Calculated properties

Q: What does SevenNet-l3i5 (machine-learned potential) give for PtNi3GeSi3 (space group Pm, no. 6)?
A: The E_form is -0.5 eV/atom.

Task: estimate the r2SCAN+rVV10 result for ordered NiGe0.5Si0.5 (space group P21, no. 4).
Answer: E_form -0.2 eV/atom

Q: What does PBE give for MnP-type PdSi (remark: doubtful: it includes the strain energy of another functional's geometry)?
A: The E_form is -0.5 eV/atom.
Measurements on it find a formation enthalpy of -0.3 eV/atom.

Q: What does PET-OMAD-S (machine-learned potential) give for B6PN5 (space group P31m, no. 157)?
A: The E_form is -0.9 eV/atom.

Task: estimate the PW91 result for ordered AlP0.5As0.25Sb0.25 (space group R3m, no. 160) (remark: doubtful: it includes the strain energy of another functional's geometry).
Answer: E_form -0.5 eV/atom

Task: estimate the SevenNet-0 (machine-learned potential) result for europium palladium silicide (EuPd2Si2) (space group I4/mmm, no. 139).
Answer: E_form -0.8 eV/atom

Task: estimate the PBEsol result for L12 YPd3.
Answer: E_form -0.9 eV/atom
As measured, YPd3 (Pm-3m) has a formation enthalpy of -316 kJ/mol (direct synthesis calorimetry).

Task: estimate the MACE-MPA-0 (machine-learned potential) result for vanadium platinum telluride (VPtTe4) (space group P2/m, no. 10) (remark: doubtful: it includes the strain energy of another functional's geometry).
Answer: E_form -0.3 eV/atom

Task: estimate the r²SCAN result for barium titanium zirconium oxide (Ba3Ti2ZrO9) (space group Amm2, no. 38) (remark: doubtful: it includes the strain energy of another functional's geometry).
Answer: E_form -3.4 eV/atom

Task: estimate the PBE result for lead hafnium tantalum oxide (Pb2HfTaO6) (space group P4/mmm, no. 123) (remark: doubtful: it includes the strain energy of another functional's geometry).
Answer: E_form -2.2 eV/atom

Task: estimate the optB86b-vdW result for Pt2AlCu9 intermetallic (space group P4/mmm, no. 123) (remark: doubtful: it includes the strain energy of another functional's geometry).
Answer: E_form -0.1 eV/atom

Q: What does MACE-MPA-0 (machine-learned potential) give for In3N2Sb (space group I-4m2, no. 119)?
A: The E_form is 0.2 eV/atom.